Computed values

Pd2S3 (001) [Pmmn] | r2SCAN+rVV10 | ionization energy: 5.11 eV
RuSm6O12 [R-3] | Meep, on r2SCAN with the gap of HSE06 | WGP extinction ratio at 365 nm: 7.8 dB | wire-grid polarizer transmittance at 365 nm: 70 %
AlGe2Bi [I-42d] | r2SCAN+rVV10 | min. mode Gruneisen parameter at Γ (wavenumbers over 50 cm⁻¹): -0.65 | mode Grüneisen parameter of the highest-frequency zone-center phonon: 1.44 | pressure slope dν/dP of the highest-wavenumber Raman band: 9.57 cm⁻¹ per GPa | pressure coefficient of the highest zone-center phonon frequency: 9.57 cm⁻¹ per GPa | frequency of the highest optical mode at q = 0 neglecting LO–TO splitting: 368 cm-1 | bulk modulus under hydrostatic pressure: 55 GPa
RhTe6Br3 [R-3c] | r2SCAN+rVV10 | lattice contribution to the thermal conductivity at 300 K, maximized over direction (Boltzmann equation, r2SCAN functional): 2.00 W m⁻¹ K⁻¹
AlHf3O [Cmcm] | PBEsol | shear elastic modulus: 84 GPa | modulus of elasticity: 215 GPa
Ni2TiMg3 [Fd-3m] | r2SCAN | ρ(300 K): 30.5 uOhm cm
GST124 [R3m] | r2SCAN+D4 | r2SCAN phonon thermal conductivity in the a direction at 300 K from Boltzmann transport theory: 1.78 W m⁻¹ K⁻¹ | b-axis lattice thermal conductivity at 300 K from the Boltzmann transport equation with r2SCAN: 1.78 W m⁻¹ K⁻¹ | lattice thermal conductivity along the c axis at 300 K (BTE, r2SCAN): 0.46 W m⁻¹ K⁻¹ | proportion of heat-carrying phonon scattering due to four-phonon interactions in an r2SCAN BTE calculation at 300 K: 8.2 % | r2SCAN BTE mean free path Λ50 at 50% thermal conductivity accumulation at 300 K: 10.2 nm | lattice contribution to the thermal conductivity at 300 K (directional average, single isotope per element, r2SCAN + BTE): 1.35 W m⁻¹ K⁻¹ [experiment: GeSb2Te4 (alloy, R-3m): thermal conductivity = 1.4 W/(m K) (in the basal plane, 300 K, less the electrons' part, total conductivity less Wiedemann-Franz electronic part), thermal conductivity = 0.4 W/(m K) (along c, 300 K, less the electrons' part, total conductivity less Wiedemann-Franz electronic part)]
Ag3AsSe4 (120) [Pmn2_1] | r2SCAN+rVV10 (remark: perhaps lowered by a distortion) | surface energy σ: 0.33 J m⁻²
Ga3Se4 [P-43m] | r2SCAN+rVV10, from the optical spectrum | free-carrier plasma frequency ωp: 3.58 eV
CdIn2S4 [Fd-3m] | r2SCAN | formation energy from the elements: -0.82 eV per atom
HoBr2F [P6_3/mmc] | r2SCAN+rVV10 (remark: 4f moments left out) | net magnetization: 0.00 μB/atom
double perovskite PtZnLa2O6 | HSE06 | calculated minimum direct band gap: 3.40 eV
Mg4GeN4 (111) [P-1] | r2SCAN | surface energy σ: 1.44 J m⁻²
GaHo3S6 [Cmc2_1] | r2SCAN (remark: 4f moments left out) | net magnetization: 0.00 μB/atom
Al4B6O15 [R3] | r2SCAN0 | calculated Eg: 8.97 eV
Ni5Fe7 [P4/mmm] | Meep, on r2SCAN | WGP extinction ratio at 193 nm: 10.2 dB | wire-grid polarizer transmittance at 193 nm: 23 %
Al2SiTe [I-42d] | r2SCAN | lattice contribution to the thermal conductivity at 300 K, maximized over direction (Boltzmann equation, r2SCAN functional): 16.28 W m⁻¹ K⁻¹ | lattice thermal conductivity enhancement on isotopic purification at 300 K (r2SCAN): 5.11 %
PdWTi2 [Fm-3m] | r2SCAN | calculated Eg: 0.00 eV
PtHfCa [P4/nmm] | r2SCAN+rVV10 | net magnetization: 0.00 μB/atom
Rh2BeO4 (210) [Pnma] | r2SCAN+U | surface energy σ: 2.18 J m⁻²
TaTl3O4 [P6_3/m] | r2SCANh (remark: without LO-TO splitting) | highest Γ-point phonon frequency: 774 cm-1
V3C [P6322], (10-11) surface | r2SCAN | work function φ: 3.66 eV
Al2Nb3 [P4/mbm] | r2SCAN | formation energy from the elements: -0.33 eV per atom
Cs2Te3 (201) [Pnma] | r2SCAN | surface energy σ: 0.13 J m⁻²